{"compound": "intermetallic Pd3Zn", "space_group": "Pmmm", "method": "r²SCAN", "average vF [10⁵ m/s]": 3.264, "isotropically averaged Drude plasma energy [eV]": 5.399, "direction-averaged ρλ [10⁻¹⁶ Ω m²]": 9.674}
{"compound": "CoB (cobalt boride)", "space_group": "Cmcm", "system": "+2.25% shear strain between [010] and [100]", "method": "MACE-MPA-0 (machine-learned potential)", "E_strained − E_unstrained [meV per atom]": 1.983, "shearing stress (τ) [GPa]": 3.585}
{"compound": "Ca2PbBr6 (calcium lead bromide)", "space_group": "C2/m", "system": "+2.4% biaxial strain in the (001) plane, other dimensions held", "method": "rVV10", "lowest Γ-point phonon frequency excluding acoustic modes (imaginary reported as negative) [cm^-1]": 14.70}
{"compound": "intermetallic MgMoRh2", "space_group": "P4/mmm", "method": "PET-OMat-S (machine-learned potential)", "lowest Γ-point phonon frequency excluding acoustic modes (imaginary reported as negative) [cm^-1]": 131.7}
{"compound": "Ta2Ru3Al", "space_group": "Cmmm", "method": "GGA-PBEsol", "lowest Γ-point phonon frequency excluding acoustic modes (imaginary reported as negative) [cm^-1]": 89.72, "electron-phonon coupling parameter": 0.883, "300 K electron mean free path [nm]": 2.747}
{"compound": "Ca2SeTe", "space_group": "R3m", "method": "GGA-PBEsol", "relative energy E_rel (reference: R-3m structure) [meV per atom]": 73.12}
{"compound": "KMg2Cd2Sb3 (potassium magnesium cadmium antimonide)", "space_group": "R-3m", "method": "HISS", "remark": "doubtful", "CBM effective mass [m0]": 0.29}
{"compound": "intermetallic WAl5", "space_group": "R32", "system": "+3.6% uniaxial strain along [1-100], other dimensions held", "method": "OFR2", "calculated band gap [eV]": 0.00}
{"compound": "Ga2S2Se", "space_group": "I41md", "method": "PET-OMat-S (machine-learned potential)", "atomic volume [A^3/atom]": 25.9}
{"compound": "rock salt CaO", "system": "+1.6% uniaxial strain along [110], other dimensions held", "method": "r2SCAN+D3(BJ)", "remark": "without LO-TO splitting", "highest optical phonon frequency at Γ [cm^-1]": 295, "observed": "unstrained CaO (Fm-3m): highest zone-centre phonon = 295 cm⁻¹ (infrared dielectric response)"}
{"compound": "TiNH", "space_group": "F-43m", "method": "SCAN", "atomic volume [A^3/atom]": 8.4}
{"compound": "Ga3AlSb4 (gallium aluminum antimonide)", "space_group": "Amm2", "system": "+2.4% uniaxial strain along [001]", "method": "PET-OMAD-S (machine-learned potential)", "atomic volume [A^3/atom]": 28.9}
{"compound": "AlBAs2", "space_group": "R3m", "system": "-2% biaxial strain in the (0001) plane", "method": "GGA-PBEsol", "remark": "without LO-TO splitting", "highest optical phonon frequency at Γ [cm^-1]": 634}
{"compound": "VRhSb (vanadium rhodium antimonide)", "space_group": "F-43m", "system": "at 7.5 GPa", "method": "LDA", "atomic volume [A^3/atom]": 16.9}
{"compound": "SnWMoS6 (tin tungsten molybdenum sulfide)", "space_group": "Cm", "system": "+1% uniaxial strain along [010]", "method": "r2SCAN+D3(BJ)", "maximum first-shell S–neighbour separation r_max [angstrom]": 2.625, "average Poisson strain [%]": -0.169}
{"compound": "Zr2PSeS", "space_group": "P2/m", "method": "LDA", "mean density of states in a window of roughly ±0.4 eV centred on EF [states/eV per atom]": 0.334}
{"compound": "ZrIrCu", "space_group": "Cmcm", "system": "at 10 GPa", "method": "HSE", "calculated band gap [eV]": 0.00}
{"compound": "α-quartz GeO2", "space_group": "P3121", "method": "SevenNet-0 (machine-learned potential)", "ΔHf [eV atom⁻¹]": -1.67, "observed": "formation enthalpy = -557.82 kJ/mol (hexagonal, 298 K)"}
{"compound": "YO (yttrium oxide)", "space_group": "P63/mmc", "method": "MS-B86bl", "remark": "doubtful", "average vF [10⁵ m/s]": 3.725}
{"compound": "intermetallic Hf3Ti2In", "space_group": "Cmmm", "method": "optPBE-vdW", "atomic volume [A^3/atom]": 20.6}
{"compound": "Cu2Al2SeSTe2", "space_group": "C2", "method": "GGA-PBEsol", "remark": "without LO-TO splitting", "highest optical phonon frequency at Γ [cm^-1]": 380}
{"compound": "Cd2Zn2SeTe3", "space_group": "P-4m2", "method": "vdW-DF", "atomic volume [A^3/atom]": 33.4}
{"compound": "Ti2RuCu", "space_group": "P4/mmm", "method": "GGA-PBEsol", "mean density of states in a window of roughly ±0.2 eV centred on EF [states/eV per atom]": 0.939, "average vF [10⁵ m/s]": 3.061, "Voigt–Reuss–Hill shear modulus [GPa]": 54.01, "Young's modulus (Voigt–Reuss–Hill average) [GPa]": 147.8, "isotropically averaged Drude plasma energy [eV]": 4.598, "ħω_p,ab [eV]": 4.391}
{"compound": "CuPSe", "space_group": "Pmn21", "method": "GGA-PBEsol", "ΔHf [eV atom⁻¹]": -0.04}